crystal; symmetry; case; theory; remark; highest Γ-point phonon frequency [cm^-1]; observed
Ti6Al2As; P-62m; -; PET-OMAD-S (machine-learned potential); without LO-TO splitting; 357; -
WC-type ruthenium monoboride; -; -; PBEsol; without LO-TO splitting; 562; -
carbon diselenide; Cmce; pressure: 4.5 GPa; PBEsol+D3(BJ); without LO-TO splitting; 1216; -
ordered Zr0.25Ti0.75Si; Cm; uniaxial ε_[100] = +2%, ε_⊥ = 0; r2SCAN; without LO-TO splitting; 457; -
MgCu2SiSeTe3; Cm; -; PET-MAD-S 1.6 (machine-learned potential); without LO-TO splitting; 366; -
AlNiP; P-6m2; -; r2SCAN; without LO-TO splitting; 431; -
Cs2LiAuF6; I4/mmm; -; r²SCAN+D3(BJ); without LO-TO splitting; 589; -
Pt3In; I4/mmm; -; PBEsol; without LO-TO splitting; 186; -
SrLa2S2H4; I4/mmm; -; HSE06; without LO-TO splitting; 1059; -
ordered LaAl0.25Ga0.75; Cm; +1% biaxial strain parallel to (001); r2SCAN; without LO-TO splitting; 262; -
Ca2MgS3; Immm; -; PBEsol; without LO-TO splitting; 280; -
MgAlNS; P4/mmm; -; r2SCAN; without LO-TO splitting; 522; -
Na2CaGeCl6; R3; -1.5% biaxial strain parallel to (0001); PBEsol; without LO-TO splitting; 243; -
wurtzite-stannite Cu2CdSiSe4; -; +1% [010] uniaxial strain; SevenNet-l3i5 (machine-learned potential); without LO-TO splitting; 386; -
3R-moly disulfide; -; +2% [1-100] uniaxial strain; HSE06+D3; without LO-TO splitting; 491; unstrained MoS2 (P63/mmc): highest zone-centre phonon 470 cm⁻¹ (300 K, infrared reflectivity)
Li3SbSe2Te2; Cmm2; -; PBEsol; without LO-TO splitting; 364; -
ordered Al0.5In1.5O3; R3; -; r2SCAN; without LO-TO splitting; 650; -
gallium monoselenide; C2/m; -; HSE06+D3(BJ); without LO-TO splitting; 321; GaSe (ε, P-6m2): highest zone-centre phonon 308 cm⁻¹ (298 K, A1' mode, Raman)
LaBiAl2O6; R3; -; LDA; without LO-TO splitting; 745; -
InScO3; Imma; on the lattice of YScO3; MACE-MPA-0 (machine-learned potential); without LO-TO splitting; 621; -
TiCu4Al3; I4/mmm; -; HSE06; "doubtful: it relaxed to a cell whose proportions differ from the given one's by over 8%; without LO-TO splitting"; 304; -
ordered ZrS1.75Te0.25; R3m; -; PBEsol; without LO-TO splitting; 320; -
Ca5NbO6; C2/m; uniaxial ε_[100] = +2.4%, ε_⊥ = 0; PBEsol; without LO-TO splitting; 421; -
ZrSnO4; I41md; -; r2SCAN; without LO-TO splitting; 772; -